compound	symmetry	system	functional	calculated G₀W₀ quasiparticle band gap [eV]	measured
Na2(BH4)Br	I41/a	-	G₀W₀@r²SCAN	8.74	-
orthorhombic Ba3Pb2(BO3)3Br	C2221, no. 20	-	G₀W₀@r²SCAN	5.27	-
CsTaN2	I-42d	-	G₀W₀@r²SCAN	3.50	CsTaN2 (Fd-3m): band gap = 2.2 eV (powder, diffuse reflectance)
triclinic NaSi3BO8	P-1, no. 2	-	G₀W₀@r²SCAN	9.08	-
Li6Nb5WOF35	P1	-	G₀W₀@r²SCAN	8.17	-
tetragonal cesium monosilicide	P42/nmc, no. 137	-	G₀W₀@r²SCAN	2.64	-
rhombohedral Ba3H2Si2O6	R-3m, no. 166	-	G₀W₀@r²SCAN	7.00	-
orthorhombic Ba4La(BO3)3Te	C2221, no. 20	-	G₀W₀@r²SCAN	5.27	-
orthorhombic Li6TeS2	Immm, no. 71	-	G₀W₀@r²SCAN	4.32	-
monoclinic Bi2MoO5Cl2	P2/c, no. 13	-	G₀W₀@r²SCAN	3.98	-
tetragonal RbAl7O2N6	I-4m2, no. 119	-	G₀W₀@r²SCAN	5.73	-
trigonal LiTlBaMgMoO4(PO4)2	P-3, no. 147	-	G₀W₀@r²SCAN	4.99	-
NaPtAsS2	Pca21	against: InP	G₀W₀@r²SCAN	2.38	-
rhombohedral gallium vanadate	R-3, no. 148	-	G₀W₀@r²SCAN	4.97	-
rhombohedral scandium chromate	R-3, no. 148	-	G₀W₀@r²SCAN	4.57	-
rhombohedral Ba3BeO4	R-3c, no. 167	-	G₀W₀@r²SCAN	4.75	-
InGeAsO6	P-31c	-	G₀W₀@r²SCAN	4.63	-
trigonal K2Na4Ba3O6	P-3m1, no. 164	-	G₀W₀@r²SCAN	4.43	-
orthorhombic Sr4YAlO6Cl2	Pmma, no. 51	-	G₀W₀@r²SCAN	6.08	-
hexagonal Tl2Si4O9	P63/m, no. 176	-	G₀W₀@r²SCAN	5.72	-
monoclinic La16Ga8AsN23	P2, no. 3	-	G₀W₀@r²SCAN	2.07	-
monoclinic BiVMoO7	P21, no. 4	-	G₀W₀@r²SCAN	2.72	-
monoclinic Ti4WO11	P21/m, no. 11	-	G₀W₀@r²SCAN	2.96	-
orthorhombic Bi2OF4	Cmcm, no. 63	-	G₀W₀@r²SCAN	4.22	-